Simulation summary

- Al1 Ga1 Ge3 Os3 (P$\bar{4}$, tetragonal): HSE06 hybrid DFT calculated VBM–CBM gap 1.28 eV
- sodium metavanadate (NaVO$_{3}$) (R$\bar{3}$, rhombohedral): HSE06 hybrid DFT calculated VBM–CBM gap 4.09 eV [measured: NaVO3 (C2/c): band gap 3.1 eV (powder, 295 K, diffuse reflectance)]
- wurtzite manganese(II) oxide (P6$_{3}$mc, hexagonal): r2SCAN meta-GGA calculated VBM–CBM gap 0.65 eV [measured: MnO (Fm-3m): band gap 3.6 eV (298 K)]
- S4 Se1 Sn5 (Ama2, orthorhombic): HSE06 hybrid DFT calculated VBM–CBM gap 0.88 eV [measured: SnS0.8Se0.2 (alloy, orthorhombic, Pnma): smallest direct gap 1.2 eV (film, UV-Vis transmission)]
- B1 Fe1 Mn1 (C2/m, monoclinic): r2SCAN meta-GGA calculated VBM–CBM gap 0.00 eV
- Na2PdC4 (C2/m): HSEsol calculated VBM–CBM gap 2.48 eV
- Ga1 Mn1 N2 (Pna2$_{1}$, orthorhombic): HSE06 hybrid DFT calculated VBM–CBM gap 0.97 eV
- defect chalcopyrite HgAl$_{2}$Te$_{4}$: DD-r²SCANH with spin-orbit coupling calculated VBM–CBM gap 1.85 eV
- Ag2 Mg1 S4 Sn1 (I$\bar{4}$, tetragonal): HSE06 hybrid DFT calculated VBM–CBM gap 1.93 eV
- Ca1 S3 Y2 (P6$_{3}$/mmc, hexagonal): r2SCAN meta-GGA calculated VBM–CBM gap 0.00 eV
- As1 Ga1 Si4 (P2$_{1}$2$_{1}$2$_{1}$, orthorhombic): r²SCANh calculated VBM–CBM gap 0.45 eV
- (SF3)(BF4) (Cc): HSE06+D3 calculated VBM–CBM gap 7.70 eV
- Hf1 O9 Ta2 Zr1 (Pm, monoclinic): HSE06 hybrid DFT calculated VBM–CBM gap 4.31 eV
- La1 N2 O4 Ti2 Y1 (Pc, monoclinic): r2SCAN meta-GGA calculated VBM–CBM gap 2.22 eV
- Hg7 Rb2 S8 (P$\bar{3}$m1, trigonal): r²SCAN+rVV10 calculated VBM–CBM gap 0.76 eV
- Li2AlBTe4 (I-4): B3LYP calculated VBM–CBM gap 3.15 eV
- Mn2SnS4 (Cmmm): HSE06 hybrid DFT calculated VBM–CBM gap 1.44 eV
- K2PrSbS4 (C2): r²SCAN+rVV10 (remark: 4f levels left out) calculated VBM–CBM gap 2.13 eV
- Be2GeO4 (P21/c): r2SCAN meta-GGA calculated VBM–CBM gap 5.14 eV
- Fe2 O1 S2 Sr1 (Pmmn, orthorhombic): HSE06 hybrid DFT calculated VBM–CBM gap 2.50 eV
- Ba1 O7 Pb1 V2 (P2$_{1}$/c, monoclinic): DD-r²SCANH with spin-orbit coupling calculated VBM–CBM gap 5.11 eV
- layered perovskite lanthanum dititanate (P2$_{1}$, monoclinic): HSE06 hybrid DFT calculated VBM–CBM gap 4.48 eV [measured: band gap 3.8 eV (monoclinic perovskite)]
- silica (SiO$_{2}$) (P2$_{1}$, monoclinic): r2SCAN meta-GGA calculated VBM–CBM gap 0.53 eV [measured: SiO2 (hexagonal, P3121): band gap 8.9 eV (direct)]
- Al1 In1 S2 (R3m, rhombohedral): HSE06+D3 calculated VBM–CBM gap 1.92 eV
- Cu2 La1 Li1 O4 (I4/mmm, tetragonal): r²SCAN+U calculated VBM–CBM gap 0.81 eV
- Cd1 Cu1 In1 Mg1 Te4 (I$\bar{4}$, tetragonal): HSE06 hybrid DFT calculated VBM–CBM gap 1.58 eV
- As1 Ba2 H2 P1 Sr2 (P2$_{1}$/m, monoclinic): DD-RSH-CAM with spin-orbit coupling calculated VBM–CBM gap 1.72 eV
- Nb5MoGeSb (Pmm2): r2SCAN meta-GGA calculated VBM–CBM gap 0.00 eV
- W6MoTe14 (P63/m): HSE06 hybrid DFT calculated VBM–CBM gap 1.41 eV
- In3SnO6 (R-3): r²SCAN+rVV10 calculated VBM–CBM gap 1.02 eV
- As1 Cs3 Te3 (C2/c, monoclinic): r²SCAN+rVV10 calculated VBM–CBM gap 1.03 eV
- F8 O1 S1 (P1, triclinic): HSE06 hybrid DFT calculated VBM–CBM gap 6.30 eV